| crystal | symmetry | case | theory | computed bandgap energy [eV] | measured |
|---|---|---|---|---|---|
| delta-tungsten mononitride | #187 | [0001], [11̄00] shear strain component = +2.25% | HSE06 | 0.00 | - |
| uranium trisilicide (USi₃) | #221 | - | HSE06 | 0.00 | band gap 0 eV (a metal, no gap) |